Computed values

formula; space group; case; experiment; functional; remark; result
monoclinic ordered Ti0.5Zr0.5S1.5Se0.5; Cm; -; -; r2SCAN+D3(BJ); -; hole effective mass (harmonic mean over directions) 0.271 m_e
tetragonal Mg2NSnY; P4/mmm; -; -; PET-OMat-S (machine-learned potential); -; average volume per atom 18.8 A^3/atom
cubic AuGaHgY; F-43m; at the lattice parameters of MgYAuGa; -; r²SCAN; -; "avg. NN distance r_NN 2.979 Å; average Hg-site bond length (8 nearest neighbors) 2.979 Å"
delta-YH2; Fm-3m; -; -; LDA; -; density of states within about 0.4 eV of the Fermi energy 0.225 states/eV per atom
C15 MgZn2; -; -; MgZn2 (P63/mmc): volume 16.23 Å³/atom (diffraction); r2SCAN+SOC; -; average volume per atom 16.0 A^3/atom
SnSi2; I-4m2; at 6 GPa; -; r²SCAN; -; "frequency of the lowest Γ-point optical mode (negative values denote imaginary frequencies) 62.36 cm-1; lattice thermal conductivity (κ_xx + κ_yy + κ_zz)/3 at 300 K 47.51 W/m·K; phonon thermal conductivity perpendicular to the c-axis at 300 K 53.22 W/m·K; isotopically pure lattice thermal conductivity κ_pure at 300 K, averaged over x, y and z 52.90 W/m·K"
rhombohedral ordered ScP0.5As0.5; R-3m; -; -; PBEsol; -; incompressibility 98 GPa
orthorhombic IrV; Pmma; at the lattice parameters of CrIr; -; vdW-DF3-opt1; -; "density of states within about 0.2 eV of the Fermi energy 1.228 states/eV per atom; avg. Fermi velocity v_F 3.051 10⁵ m/s"
KSr2O6I; R-3; -; -; PBEsol; without LO-TO splitting; highest-frequency Γ mode without LO–TO splitting 696 cm-1
chalcopyrite copper gallium ditelluride; -; -; linear thermal expansion coefficient 6.9 10⁻⁶/K; r²SCAN; doubtful: the differences between the cells may be largely numerical noise or rounding; directionally averaged linear coefficient of thermal expansion (CTE) at 300 K 9.261 ppm/K
monoclinic ordered In0.25Ga0.75P; Pm; -; -; r²SCAN; -; frequency of the lowest Γ-point optical mode (negative values denote imaginary frequencies) 62.04 cm-1
monoclinic ordered In0.5Al0.25Ga0.25Se; C2; -; -; GAM; doubtful: it relaxed to a cell whose proportions differ from the given one's by over 8%; ω_max(Γ) of the simulation cell 339.6 cm-1
tetragonal In2Pd; I4/mcm; -; -; r²SCAN; -; average volume per atom 20.5 A^3/atom
CdI2-type vanadium(II) iodide; -; -; -; HSE06+D3; without LO-TO splitting; highest-frequency Γ mode without LO–TO splitting 212 cm-1
PtPd4Bi; C2/m; -; -; BEEF-vdW; -; average volume per atom 17.4 A^3/atom
Al4BNP4; R3m; -; -; r²SCAN; -; E_f -0.55 eV atom⁻¹
MoV2S6; R-3; +1.6% uniaxial strain along [11-20]; -; rVV10; -; average volume per atom 18.0 A^3/atom
cubic CuRhRuTa; F-43m; -; -; r²SCAN; -; "volumetric mass density 13.12 g/cm³; avg. NN distance r_NN 2.641 Å; lattice parameter a 6.100 Å; average Ru-site bond length (8 nearest neighbors) 2.641 Å"
hexagonal GaLaPd; P-6m2; -; -; PBEsol; -; average volume per atom 22.0 A^3/atom
RbCdClBr2; P21/m; -0.75% biaxial strain in the (001) plane; -; LDA; -; average volume per atom 29.4 A^3/atom
chalcopyrite ZnGeAs2; I-42d; +2.4% biaxial strain in the (001) plane; unstrained ZnGeAs2 (chalcopyrite, I-42d): band gap 1.15 eV (300 K); HSE06; -; "calculated smallest direct gap 0.700 eV; energy relative to the unstrained structure 8.640 meV/atom; average in-plane normal stress (+ tensile, − compressive) 2.450 GPa"
trigonal Cd2HgSSe2; P3m1; -; -; MACE-MPA-0 (machine-learned potential); -; frequency of the lowest Γ-point optical mode (negative values denote imaginary frequencies) -70.47 cm-1
monoclinic AlLaSe2; P2_1; -; -; r²SCAN; -; "volumetric mass density 5.335 g/cm³; avg. NN distance r_NN 2.637 Å; lattice parameter a 4.288 Å; unit-cell edge length b 6.774 Å; unit-cell edge length c 7.222 Å; cell angle beta (conventional cell) 106.1 degrees"
tetragonal CuNiY2; P4/mmm; -; -; HSE12; -; calculated band gap 0.00 eV